Simulation summary

compound & symmetry & system & experiment & functional & remark & result \\
\hline
antifluorite lithium sulfide & - & (110) face, 6.0 Å thick & - & PET-MAD-S 1.6 (machine-learned potential) & - & surface energy 0.62 J/m² \\
rhombohedral Lu$_{4}$IrCuZn$_{2}$ & R$\bar{3}$m & (10$\bar{1}$0) face, 6.9 Å thick & - & r²SCAN & - & work function 3.39 eV \\
α-germanium telluride & - & (11$\bar{2}$0) face, 16.9 Å thick & GeTe (R3m): electron affinity = 4.2 eV (2e+20 carriers per cm³, from Al-Al2O3-GeTe junction, tunnelling) & HSE06@PBE & - & electron affinity 3.89 eV \\
CdZnSe2 & Pmc21 & - & CdZnSe2 (alloy, F-43m): band gap = 2.1 eV (experimental value quoted from Adachi's 2009 compilation) & PBEsol+U & - & calculated smallest direct gap 0.885 eV \\
Na3MnCPO7 & P21/m & - & - & GGA-PBEsol & - & mean electron mass 0.53 electron masses \\
orthorhombic In$_{2}$Ga$_{2}$Sb$_{3}$P & Fmm2 & - & - & GGA-PBE & doubtful: it includes the strain energy of another functional's geometry & energy of formation -0.15 eV per atom \\
trigonal InScNBi & P3m1 & (11$\bar{2}$0) face, 5.3 Å thick & - & PW91 & doubtful: the cells may differ in a second way, such as a distortion that only some of them made, so their differences needn't come from the stated change & work function 3.41 eV \\
LaAlRu & Imma & - & - & GGA-PBE & - & calculated band gap 0.00 eV \\